Calculations on rhombohedral Al₄Ga₃N₇ (space group #160) with GGA-PBEsol (remark: without LO-TO splitting) yield a maximum zone-center phonon frequency (no LO-TO splitting) of 830 cm-1.
With HSE, we obtain for tetragonal Ti₄Si₃GeTe₄ (space group #121) (remark: doubtful: it includes the strain energy of another functional's geometry) a mixing enthalpy with respect to P4/nmm TiGeTe and P4/nmm TiSiTe of 5.097 meV per atom.
With GGA-PBEsol, we obtain for cubic SnRhTa (space group #216) (+4.5% (001) biaxial strain, out-of-plane dimension fixed) an E_strain of 86.79 meV per atom and an average in-plane normal stress (+ tensile, − compressive) of 14.71 GPa.
With r²SCAN, we obtain for Mo3In (space group Cmmm) (on the lattice of Nb3In) a mean distance to the closest neighbouring atom of 2.807 Å and an average distance from the Mo site to its 14 nearest neighbors of 3.075 Å.
With PET-OMat-S (machine-learned potential), we obtain for orthorhombic RuNb₅ (space group #65) a G_Hill of 47.29 GPa, a modulus of elasticity (Hill average) of 131.2 GPa, an isotropic Poisson ratio (VRH) of 0.387, an aggregate compressional wave velocity VP of 5.359 km/s, a transverse elastic wave velocity in the polycrystal of 2.297 km/s and an elastic-constant Debye temperature TD of 297.9 K.
With HSE, we obtain for hexagonal CdS (cadmium sulfide) (space group #186) (external pressure of 10 GPa) a calculated electronic band gap of 2.41 eV. In the lab, CdS (sphalerite, F-43m) at ambient pressure shows a band gap of 2.42 eV (298 K).
Calculations on NiPtCu8 (space group P4/m) (+1.6% biaxial strain in the (001) plane) with HSE (remark: doubtful) yield a D(E) averaged from about 0.2 eV below to about 0.2 eV above EF of 0.285 states/eV per atom.
With PBEsol0, we obtain for monoclinic Cd₂Si₂P₃As (space group #5) a calculated electronic band gap of 2.48 eV.
Calculations on rhombohedral Zn₄CdSe₂Te₃ (space group #160) (uniaxially strained by -2% along [11̄00]) with GGA-PBEsol (remark: without LO-TO splitting) yield a maximum zone-center phonon frequency (no LO-TO splitting) of 224 cm-1.
Calculations on rhombohedral In₄Au₂Ni (space group #166) with MS1 (remark: doubtful: it includes the strain energy of another functional's geometry) yield a ΔEf of -0.23 eV per atom.
Calculations on Mg2STe (space group R3m) with TASK yield a calculated minimum direct band gap of 3.649 eV.
With r²SCAN, we obtain for thortveitite-type Sc2Ge2O7 (space group C2/m) a cell volume per atom of 12.6 Å³ per atom.
Calculations on monoclinic AlNaSe₂S (space group #8) with DFT-LDA yield a cell volume per atom of 22.4 Å³ per atom.
Calculations on trigonal TeAsBr (space group #156) with DFT-LDA (remark: without LO-TO splitting) yield a maximum zone-center phonon frequency (no LO-TO splitting) of 234 cm-1.
Calculations on tetragonal KLiSO₄ (space group #82) with SCAN yield a ΔEf of -2.11 eV per atom.
With MACE-MPA-0 (machine-learned potential), we obtain for Ga2AlAs2Sb5 (space group R3m) a ΔEf of 0.05 eV per atom.
With r²SCAN, we obtain for monoclinic PbIn₂Br₂I₂ (space group #12) a ΔEf of -0.86 eV per atom.
Calculations on TaZnNi (space group P63/mmc) with GGA-PBEsol yield an elastic stiffness c33 of 354.4 GPa, an elastic stiffness c44 of 63.82 GPa, a direction-averaged Drude plasma frequency of 4.215 eV, a Drude plasma frequency for light polarized in the basal plane of 3.237 eV, a Drude plasma energy ħω_p along the c axis of 5.686 eV and a direction-averaged ρλ of 12.52 10⁻¹⁶ Ω m².
With r²SCAN+D3(BJ), we obtain for monoclinic Bi₂Sb₂S₂TeSe₃ (space group #8) a density of 6.377 g/cm^3, a mean distance to the closest neighbouring atom of 2.776 Å, a lattice parameter along the a axis of 19.71 Å, a b of 4.079 Å, a c-axis length of 7.109 Å and an interaxial angle β in the conventional cell of 96.70 deg.
Calculations on Ga4Pb (space group I4/m) with HSE (remark: doubtful) yield a D(E) averaged from about 0.2 eV below to about 0.2 eV above EF of 0.366 states/eV per atom.
Calculations on monoclinic HfSe₃ (hafnium triselenide) (space group #11) (biaxially strained by -1% in the (001) plane) with HSE06+D3(BJ) (remark: doubtful: the result may have an error that comes from the set-up or the analysis) yield a calculated electronic band gap of 0.35 eV. Measurements on unstrained HfSe3 (P21/m) find a band gap of 1.02 eV.
Calculations on 1T-TiS2 (space group P-3m1) (+1.12% shear strain between [11-20] and [1-100]) with GFN1-xTB (tight binding) yield a D(E) averaged from about 0.2 eV below to about 0.2 eV above EF of 1.666 states/eV per atom, a mean magnitude of the group velocity on the Fermi surface of 0.493 10⁵ m/s, an E_strain of 0.308 meV per atom and a shearing stress of 0.508 GPa.
With AM05, we obtain for hexagonal Co₆MoTa (space group #187) a calculated electronic band gap of 0.00 eV.
Calculations on Au2InGaTe4 (space group I-4) (at 8 GPa) with HSEsol yield a calculated electronic band gap of 0.64 eV.
With MACE-MPA-0+D3(BJ) (machine-learned potential), we obtain for YSeI (space group Pmmn) a frequency of the lowest Γ-point optical mode (negative values denote imaginary frequencies) of 40.63 cm-1.
With PET-MAD-S 1.6 (machine-learned potential), we obtain for tetragonal Pd₅Ti₃ (space group #123) a frequency of the lowest Γ-point optical mode (negative values denote imaginary frequencies) of 62.00 cm-1.
With PBE0, we obtain for hexagonal Si₃As₄ (space group #176) a cell volume per atom of 24.4 Å³ per atom.
With r²SCAN, we obtain for tetragonal K₂Cs₂OIBr (space group #107) an average electron effective mass of 0.39 m0.
Calculations on Sc3VO6 (space group R3) with HSE yield a ΔEf of -3.47 eV per atom.
With HISS, we obtain for monoclinic BaAs₂Sb (space group #12) a calculated minimum direct band gap of 1.367 eV and a harmonic average of the effective mass of holes over crystal directions of 0.861 m0.
Calculations on orthorhombic Cr₂Ti₂CN (space group #74) with MACE-MPA-0 (machine-learned potential) yield a ΔEf of -0.88 eV per atom.
Calculations on tetragonal MoNb₇ (space group #139) with GFN1-xTB (tight binding) yield a G_Hill of 41.37 GPa, a modulus of elasticity (Hill average) of 110.3 GPa, an elastic stiffness c11 of 170.2 GPa, an elastic stiffness c12 of 72.19 GPa, an elastic stiffness c13 of 89.10 GPa and an elastic stiffness c33 of 154.4 GPa.